Calculated properties

[DFT (r2SCAN)] triclinic indium gallium selenide (InGa₃Se₅) (P1): D_calc = 4.79 g/cm^3, decomposition energy (negative if stable) = 32 meV per atom, cohesion energy = 3.29 eV/atom
[r2SCAN+rVV10] rhombohedral aluminum oxide (R3̄m): average volume per atom = 10.1 Å³/atom; vs measured: Al2O3 (R-3c): volume 8.47 Å³/atom (diffraction)
[hybrid DFT (HSE06)] orthorhombic zinc beryllium oxide (ZnBeO₂) (Pca2₁): calculated E_g (direct) = 4.70 eV, D_calc = 4.91 g/cm^3, decomposition energy (negative if stable) = 47 meV per atom
[r2SCAN+U] rhombohedral lead nickel tin oxide (PbNi₂SnO₆) (R3): calculated E_g (direct) = 0.97 eV
[r2SCAN+U] monoclinic magnesium cadmium molybdenum oxide (Mg₈CdMo₁₅O₃₂) (Cm): spontaneous magnetization = 0.00 T, energetic preference for ferromagnetism over the lowest-lying alternative ordering = -197 meV per magnetic atom
[hybrid DFT (HSE06)] monoclinic lanthanum ditelluride (C2/m): calculated band gap E_g = 0.81 eV
[hybrid DFT (HSE06)] trigonal rhodium titanium vanadium sulfide (RhTi₃V₄S₁₄) (P3): calculated band gap E_g = 0.70 eV
[DFT (r2SCAN)] Ca2PbZrO6 (P21/c), (100) surface: surface energy = 1.19 J/m2
[DFT (r2SCAN)] trigonal gallium zirconium niobium oxide (GaZrNbO₆) (P321): bulk modulus K = 209 GPa
[DFT (r2SCAN)] rhombohedral nickel gallium silicide (Ni₃Ga₂Si₃) (R3̄m), (112̄0)-oriented surface, NM calculation: surface energy = 1.29 J/m2
[DFT (r2SCAN)] Fe4N3 (I4/mmm), (112) surface: surface energy = 1.67 J/m2
[DFT (r2SCAN)] Sr3Zr2O6 (Cmc21): bulk modulus K = 97 GPa
[DFT (r2SCAN)] orthorhombic tungsten monoboride: D_calc = 15.62 g/cm^3, decomposition energy (negative if stable) = 15 meV per atom, cohesion energy = 7.44 eV/atom, total density of states (TDOS) at E_F = 0.38 per eV per atom; vs measured: density 16 g/cm³ (β); WB (tetragonal, I41/amd): cohesive energy 7.73 eV per atom (atomization energy from thermochemical data at 298 K)
[r2SCAN+rVV10] trigonal gallium aluminum sulfide (GaAlS₃) (P321): D_calc = 3.12 g/cm^3, decomposition energy (negative if stable) = 32 meV per atom, cohesion energy = 4.21 eV/atom
[DFT (r2SCAN)] Ba4BiSc2O6 (I4/mmm): ΔH_f = -3.02 eV/atom
[hybrid DFT (HSE06)] trigonal W₂Te₃Se (P3m1): calculated E_g (direct) = 1.18 eV, calculated band gap including spin-orbit coupling = 0.85 eV
[DFT (r2SCAN)] orthorhombic lanthanum thorium telluride (La₂ThTe₃) (Immm): D_calc = 7.44 g/cm^3, decomposition energy (negative if stable) = 37 meV per atom, cohesion energy = 5.04 eV/atom, total density of states (TDOS) at E_F = 0.76 per eV per atom
[DFT (r2SCAN)] trigonal thallium copper zinc sulfide (TlCuZn₁₀S₁₂) (P3), (112̄0)-oriented surface, against: water: ionization energy (IE) calculated with a semilocal XC functional = 5.51 eV, electron affinity (semilocal DFT) = 4.44 eV
[r2SCAN+rVV10] trigonal Pd₂Te₃S (P3̄m1), species: S, start: crystal: mass of extractable sulfur relative to the initial mass of the compound = 5.1 %
[hybrid DFT (HSE06)] monoclinic indium tungsten oxide (In₂WO₄) (C2): calculated band gap E_g = 2.82 eV
[DFT (r2SCAN)] triclinic AlMg₂Sr₂LiN₄ (P1): D_calc = 3.85 g/cm^3, decomposition energy (negative if stable) = 27 meV per atom, cohesion energy = 4.11 eV/atom
[r2SCAN+D4] β-tellurium dioxide: exfoliation energy = 25.1 meV/Å^2, exfoliation energy without dispersion correction = 12.6 meV/Å^2
[DFT (r2SCAN)] triclinic SnAl₃In₅ZnN₁₀ (P1): rigidity modulus = 77 GPa, Young modulus = 199 GPa
[DFT (r2SCAN)] tetragonal Mg₁₁As₄Se₅ (I4̄m2), neutral Se vacancy, Se-rich: formation energy = 4.59 eV
[DFT (r2SCAN)] orthorhombic calcium indium gallium oxide (CaInGaO₄) (Pnma): average volume per atom = 13.2 Å³/atom
[DFT (r2SCAN)] body-centered cubic niobium, NM calculation: ΔH_f = 0.00 eV/atom
[r2SCAN+rVV10] tetragonal AlRh₂Ni₂NaKSi₃ (P4mm): D_calc = 4.59 g/cm^3, decomposition energy (negative if stable) = 208 meV per atom, cohesion energy = 4.56 eV/atom, total density of states (TDOS) at E_F = 0.29 per eV per atom
[r2SCAN+rVV10] BeB2N2 (R-3m): D_calc = 3.20 g/cm^3, cohesion energy = 5.89 eV/atom
[DFT (r2SCAN)] B2 RuHf: ΔH_f = -0.86 eV/atom; vs measured: formation enthalpy -183.6 kJ/mol (calorimetry)
[DFT (r2SCAN)] Ti3Tl2B4 (P-3m1): net spin moment = 0.00 Bohr magnetons per atom
[hybrid DFT (HSE06)] TiO2(HF)·H2O (P-1): calculated E_g (direct) = 4.69 eV
[RPBE] YNi4Zn (P-6m2), (10-10) surface: E_ad of H using RPBE = -0.73 eV, E_ad of N using RPBE = -0.75 eV, RPBE adsorption energy difference E_ads(H) − E_ads(N) = 0.02 eV